Calculated properties

PBEsol run on KLiO [Cmce], strained +0.75% in shear between [100] and [010] finished: theoretical smallest direct gap = 2.601 eV
DD-r2SCANH run on Mg5ZnO6 [P-6m2], (11-20) plane strained biaxially by -1% finished: theoretical smallest direct gap = 6.318 eV
HSE06 run on rhombohedral BaTiO3 [R3m] finished: theoretical smallest direct gap = 4.032 eV; vs lab value: BaTiO3 (tetragonal, P4mm): smallest direct gap = 3.05 eV (single crystal, 298 K, from k^2 extrapolation, optical absorption edge)
HSE06 run on CdAl2Se4 [P-42m] finished: theoretical smallest direct gap = 2.746 eV; vs lab value: CdAl2Se4 (I-4): band gap = 3.08 eV (13 K, optical energy gap)
r2SCAN+rVV10 run on InAl2P3 [I-4m2], 2 GPa finished: theoretical smallest direct gap = 2.055 eV
WC run on ordered Ga0.25Al0.75N [P-43m], 20 GPa finished: theoretical smallest direct gap = 3.424 eV; vs lab value: Ga0.25Al0.75N (alloy, wurtzite, P63mc): band gap = 5.25 eV (film, 300 K, deep-UV photoluminescence)
r2SCANh+SOC run on NbAs2 [C2/m], (001) plane strained biaxially by +1.5% (remark: doubtful) finished: theoretical smallest direct gap = 0.368 eV
HSE06 run on Al2Te3 [Imm2] finished: theoretical smallest direct gap = 1.804 eV; vs lab value: Al2Te3 (hexagonal, P63mc): band gap = 2.3 eV
r2SCAN run on ordered Mg0.25Cd0.25Zn0.5S [P-42m] finished: theoretical smallest direct gap = 2.588 eV
AM05 run on Ca2MgS3 [P-3m1] finished: theoretical smallest direct gap = 3.266 eV
r2SCAN+rVV10 run on BiTeF [P6_3mc] finished: theoretical smallest direct gap = 1.680 eV
TASK run on TiSnS4 [I-4] finished: theoretical smallest direct gap = 1.897 eV